Simulation summary

Formula & Theory & Remark & Total magnetic moment per atom [μ_B/atom] & experiment \\
\hline
pyrochlore terbium stannate & r2SCANh & 4f moments left out & 0.00 & net moment 0.4 μB/atom (the net moment of a non-collinear order, at 0.1 K, by neutron diffraction, on a powder) \\